First-principles data

La$_3$Si$_2$ [P4/mbm]
functional: PBE+D3
lattice parameter along the a axis: 7.834 angstrom
lattice constant c: 4.369 angstrom
experiment: a = 7.87, c = 4.5 Å

monoclinic gallium(III) sulfide [Cc]
functional: DFT-LDA
lattice parameter along the a axis: 10.929 angstrom
unit-cell edge length b: 6.293 angstrom
lattice constant c: 6.935 angstrom
crystallographic angle β: 121.04 degrees
experiment: a = 11.117 Å (monoclinic ordered metal-deficient zinc blende, Cc setting, powder XRD, on the paper's own axes)

Mg$_2$Cu [Fddd]
functional: GGA-PBEsol
lattice parameter along the a axis: 5.225 angstrom
unit-cell edge length b: 8.917 angstrom
lattice constant c: 18.150 angstrom
experiment: a = 5.284, b = 9.07, c = 18.25 Å (diffraction, on the paper's own axes)

GdSi (gadolinium monosilicide) [Pnma]
functional: RPBE
lattice parameter along the a axis: 8.085 angstrom
unit-cell edge length b: 3.897 angstrom
lattice constant c: 5.813 angstrom
experiment: a = 7.973, b = 3.858, c = 5.753 Å (diffraction, on the paper's own axes)

pyrophanite (manganese titanate)
functional: vdW-DF2
lattice parameter along the a axis: 5.218 angstrom
lattice constant c: 14.562 angstrom
experiment: a = 5.155, c = 14.18 Å (pyrophanite, ilmenite type, 298 K, X-ray diffraction)

1:2 ordered perovskite barium magnesium niobate
functional: BLYP
lattice parameter along the a axis: 5.889 angstrom
lattice constant c: 7.227 angstrom
experiment: a = 5.774, c = 7.087 Å (diffraction)

half-Heusler titanium nickel tin
functional: GGA-PBEsol
lattice parameter along the a axis: 5.870 angstrom
experiment: a = 5.927 Å (MgAgAs type (half-Heusler))

orthorhombic cadmium stannate
functional: SCAN
lattice parameter along the a axis: 5.573 angstrom
unit-cell edge length b: 9.956 angstrom
lattice constant c: 3.191 angstrom
experiment: a = 5.546, b = 9.888, c = 3.193 Å (diffraction, on the paper's own axes)